r²SCAN+rVV10 predicts that TaMnCo₂ (Fm3̄m, No. 225) has an electronic DOS in a window of about ±0.4 eV centered on the Fermi energy of 0.427 states/eV per atom, a spin polarization near E_F of 73.80 % and a largest atomic spin magnetic moment of 3.622 Bohr magnetons.

PBEsol gives hP12-WB₂ (P6₃/mmc, No. 194) an electronic DOS in a window of about ±0.4 eV centered on the Fermi energy of 0.275 states/eV per atom.

r²SCAN+rVV10 gives Mn₂Fe₅Ni₃ (P2/m, No. 10) an electronic DOS in a window of about ±0.4 eV centered on the Fermi energy of 0.655 states/eV per atom, a spin polarization near E_F of -52.95 % and a largest atomic spin magnetic moment of 3.497 Bohr magnetons.

r2SCAN gives antimony replacing copper in SrCu₃O₄ (Pm3̄n, No. 223) (1 out of 12) an electronic DOS in a window of about ±0.4 eV centered on the Fermi energy of 0.406 states/eV per atom.

PBEsol predicts that Au₅Ag₆Ga (C2/m, No. 12) has an electronic DOS in a window of about ±0.4 eV centered on the Fermi energy of 0.293 states/eV per atom.

optB88-vdW gives a neutral hafnium-site vacancy (site 1 of 4) in Hf₄ZrS₉Te (P3m1, No. 156) (45-atom host supercell) an electronic DOS in a window of about ±0.4 eV centered on the Fermi energy of 0.079 states/eV per atom.

HSE06 predicts that a neutral Sc-on-Ga antisite in ScPt2Zn2Ga2 (R-3m) (28-atom cell) has an electronic DOS in a window of about ±0.4 eV centered on the Fermi energy of 0.354 states/eV per atom.

MVS gives ScHf₅N₆ (C2/m, No. 12) an electronic DOS in a window of about ±0.4 eV centered on the Fermi energy of 0.284 states/eV per atom.

PBEsol predicts that antimony replacing selenium (next to 1 Mo and 2 Ti) in a sheet of Ti₂ZrMoSe₈ (1 out of 16) has an electronic DOS in a window of about ±0.4 eV centered on the Fermi energy of 0.487 states/eV per atom, a spin polarization near E_F of 0.67 %, a net spin magnetization integrated over the cell of 1.161 Bohr magnetons and a largest atomic spin magnetic moment of 0.583 Bohr magnetons.

r2SCAN predicts that a neutral Ga-on-Al antisite (next to 1 As and 5 P) in GaAl6P3As4 (P-1) (28-atom cell) has an electronic DOS in a window of about ±0.4 eV centered on the Fermi energy of 0.342 states/eV per atom.

HSE12 gives Nb₄N₅ (I4/m, No. 87) an electronic DOS in a window of about ±0.4 eV centered on the Fermi energy of 0.144 states/eV per atom.

r²SCAN+rVV10 predicts that rhombohedral La₂Ni₇ has an electronic DOS in a window of about ±0.4 eV centered on the Fermi energy of 0.802 states/eV per atom, a spin polarization near E_F of -32.12 % and a largest atomic spin magnetic moment of 0.453 Bohr magnetons. Experiment gives La2Ni7 (hexagonal Ce2Ni7 type, P63/mmc) an ordered moment of 0.08 μB (powder, for Ni, magnetization curves).

N12 predicts that tantalum replacing titanium (next to 2 Al and 10 Ti) in Ti₈Al (I4/mmm, No. 139) (1 out of 24) has an electronic DOS in a window of about ±0.4 eV centered on the Fermi energy of 1.421 states/eV per atom.

TM predicts that neutral antisite platinum on the silicon sublattice in Pt₅PbSi (P4/mmm, No. 123) (28-atom host supercell) has an electronic DOS in a window of about ±0.4 eV centered on the Fermi energy of 0.521 states/eV per atom.

BEEF-vdW gives gallium replacing zinc (next to 10 Zn) in MgNiZn₁₁ (P1̄, No. 2) (1 out of 22) an electronic DOS in a window of about ±0.4 eV centered on the Fermi energy of 0.327 states/eV per atom.

HSE06 gives Ta₃Mo₃C₄ (P4mm, No. 99) an electronic DOS in a window of about ±0.4 eV centered on the Fermi energy of 0.413 states/eV per atom.

PBEsol gives Zr₆AgIn (Pm3̄, No. 200) an electronic DOS in a window of about ±0.4 eV centered on the Fermi energy of 0.955 states/eV per atom.

LDA gives HfZr₂Pt₂NiAl₃ (Amm2, No. 38) an electronic DOS in a window of about ±0.4 eV centered on the Fermi energy of 0.443 states/eV per atom.

PBEsol gives Cl substituting for C (site 5 of 6) in Cr3Ta2NbC6 (P3m1) (1 in 24) an electronic DOS in a window of about ±0.4 eV centered on the Fermi energy of 0.567 states/eV per atom, a spin polarization near E_F of 23.45 %, a net spin magnetization integrated over the cell of 13.57 Bohr magnetons and a largest atomic spin magnetic moment of 1.435 Bohr magnetons.

v2-sregTM predicts that cobalt replacing rhodium (12-fold site) in Rh₃Al (P4/mbm, No. 127) (1 out of 24) has an electronic DOS in a window of about ±0.4 eV centered on the Fermi energy of 0.846 states/eV per atom, a spin polarization near E_F of -2.10 %, a net spin magnetization integrated over the cell of 1.207 Bohr magnetons and a largest atomic spin magnetic moment of 1.603 Bohr magnetons.

r²SCAN+SOC gives cadmium replacing gallium in Y₂Zn₄GaAl₃ (P4̄m2, No. 115) (1 out of 4) an electronic DOS in a window of about ±0.4 eV centered on the Fermi energy of 0.251 states/eV per atom.

HSE06 predicts that Au₃₂Al₁₅Ge (I4/mmm, No. 139) has an electronic DOS in a window of about ±0.4 eV centered on the Fermi energy of 0.206 states/eV per atom.

r2SCAN gives Hf₂MoGe₂ (P4/mbm, No. 127) an electronic DOS in a window of about ±0.4 eV centered on the Fermi energy of 0.301 states/eV per atom.

rVV10 predicts that Nb₄WSe₁₀ (Cm, No. 8) (remark: doubtful: it relaxed to a cell whose proportions differ from the given one's by over 8%) has an electronic DOS in a window of about ±0.4 eV centered on the Fermi energy of 0.634 states/eV per atom.